PbSe2 (space group Pa-3, cubic), bismuth-on-selenium substitution, on 1 of 16 sublattice sites by DFT-r2SCAN -> length of lattice vector a 7.246 Å, average distance from the impurity site to its closest neighbour 2.666 Å, relative change in volume per atom 0.780 %
Al4N2PAs (space group R3m) by DFT-r2SCAN -> length of lattice vector a 3.486 Å, lattice parameter c 35.22 Å
Ba3NiO4 (space group R-3c, rhombohedral), cobalt-on-nickel substitution, on 1 of 4 sublattice sites by DFT-r2SCAN -> length of lattice vector a 7.834 Å, lattice parameter c 16.69 Å, ⟨d⟩ from the doped site to its 3 NNs 1.817 Å, relative change in volume per atom 0.267 %
MgSc2In (space group Pmmm, orthorhombic) by DFT-r2SCAN -> length of lattice vector a 3.286 Å, lattice parameter b 4.282 Å, lattice parameter c 6.439 Å
Ru6ZnSi5 (space group C2/m, monoclinic), arsenic-on-silicon substitution (site 1 of 3), on 1 of 10 sublattice sites by DFT-r2SCAN -> length of lattice vector a 7.187 Å, lattice parameter b 12.43 Å, lattice parameter c 4.140 Å, ⟨d⟩ from the doped site to its 8 NNs 2.538 Å, relative change in volume per atom 1.136 %
Ru4FeAl3 (space group P4/mmm, tetragonal) by DFT-PBEsol -> length of lattice vector a 4.176 Å, lattice parameter c 5.938 Å
La2GaAlSi4 (space group Amm2, orthorhombic) by DFT-r2SCAN (remark: doubtful: the k-mesh, or the interpolation on it, may be too coarse) -> length of lattice vector a 4.484 Å, lattice parameter b 6.524 Å, lattice parameter c 11.18 Å
Ge7C (space group Pmm2, orthorhombic) by DFT-r2SCAN -> length of lattice vector a 3.814 Å, lattice parameter b 7.672 Å, lattice parameter c 5.398 Å
WSSe (space group P-6m2, hexagonal) by r²SCAN+D3(BJ) -> length of lattice vector a 3.231 Å, lattice parameter c 12.74 Å
monoclinic Ga2S3 (space group Cc, monoclinic), tantalum-on-gallium substitution (site 2 of 2), on 1 of 12 sublattice sites by DFT-r2SCAN -> length of lattice vector a 11.34 Å, lattice parameter b 6.511 Å, lattice parameter c 7.106 Å, ⟨d⟩ from the doped site to its 4 NNs 2.372 Å, relative change in volume per atom 2.110 %
CuAl7 (space group Fm-3m, cubic), silver-on-copper substitution, x_Ag = 25% by DFT-r2SCAN -> length of lattice vector a 7.911 Å, ⟨d⟩ from the doped site to its 12 NNs 2.851 Å, relative change in volume per atom 1.297 %
KNbO3 (space group Pm, monoclinic) by DFT-PBEsol -> length of lattice vector a 4.013 Å, lattice parameter b 3.960 Å, lattice parameter c 4.049 Å [observed: KNbO3 (Pm): a = 4.046 Å (nanostructure, 298 K, diffraction, on the paper's own axes)]
MgGeP2 (space group I-42d, tetragonal), bismuth-on-phosphorus substitution, on 1 of 20 sublattice sites by DFT-HSE06 -> length of lattice vector a 5.798 Å, lattice parameter c 10.70 Å, ⟨d⟩ from the doped site to its 4 NNs 2.723 Å, relative change in volume per atom 2.035 %
La2PdNi3Ga4 (space group P-4m2) by DFT-r2SCAN -> length of lattice vector a 4.272 Å, lattice parameter c 9.790 Å
LaAu5 (space group P6/mmm, hexagonal) by DFT-r2SCAN -> length of lattice vector a 5.559 Å, lattice parameter c 4.729 Å
Mo3Co (space group Pm-3n, cubic) by DFT-PBEsol -> length of lattice vector a 4.830 Å